Computed values

[r²SCAN] LaPSe (P21/m, monoclinic): total magnetic moment per atom = 0.00 μ_B/atom
[HSE06] wurtz-stannite CdCu2SiS4: total magnetic moment per atom = 0.00 μ_B/atom
[r²SCAN] Y2CF2 (R-3m, rhombohedral), temperature: 600, doping: 20: PF(best axis)/PF(polycrystal) for electron doping = 1.46
[r²SCAN] disodium carbonate (Pmmn, orthorhombic): V/N = 13.0 Å^3/atom [experimental value: Na2CO3 (C2/m): volume 11.56 Å³/atom (295 K, diffraction)]
[r²SCAN, of the electrons alone, at long wavelengths] TiPb3O6 (Cm, monoclinic): refractive index = 2.396, birefringence = 0.062
[r²SCAN] In2PdBa (Cmcm, orthorhombic): total magnetic moment per atom = 0.00 μ_B/atom
[r²SCAN] rhodium ditelluride (Pnma, orthorhombic): line resistivity at 8 nm linewidth and 300 K (square cross-section, r2SCAN) = 55.6 μΩ cm
[r²SCAN] potassium sulfocyanate (Pm, monoclinic): ρ = 1.79 g cm⁻³, cohesive energy of the solid = 4.54 eV atom⁻¹ [experimental value: KSCN (Pbcm): density 1.886 g/cm³ (printed as relative density)]
[PBEsol] IrY2H2 (I4/mmm, tetragonal): lowest principal resistivity ρ_min at 300 K (phonon scattering only) = 7.31 μΩ cm, maximum-to-minimum directional resistivity ratio = 2.19, phonon contribution to the electrical resistivity at 77 K (Ziman formula) = 1.52 μΩ cm, phonon-limited (1/ρ)(dρ/dT) at T = 300 K = 0.382 % per K, electron momentum relaxation time at 300 K (Drude model) = 25.0 fs, plasma frequency (PBEsol) = 4.69 eV
[r²SCAN] BaCsF3 (Cmcm, orthorhombic): static dielectric constant κ = 8.6
[PBEsol] K2PoF6 (P-31m, trigonal): ρ = 3.80 g cm⁻³
[r²SCAN] NaPdTl2 (P4/mmm): formation energy = -0.20 eV atom⁻¹
[HSE06] SrLi4Sb2 (R-3m, rhombohedral): calculated E_gap = 1.17 eV
[r²SCAN+D4] YAsS (C2/m, monoclinic): V/N = 20.6 Å^3/atom
[r²SCAN+rVV10] bismuth disulfide (C2/m, monoclinic): lowest zone-center optical phonon frequency = 27 cm^-1, highest Γ-point phonon frequency including LO–TO splitting = 494 cm^-1, mean infrared-active phonon frequency = 79 cm^-1
[r²SCAN] Sb2SiO5 (P21/c, monoclinic): total magnetic moment per atom = 0.00 μ_B/atom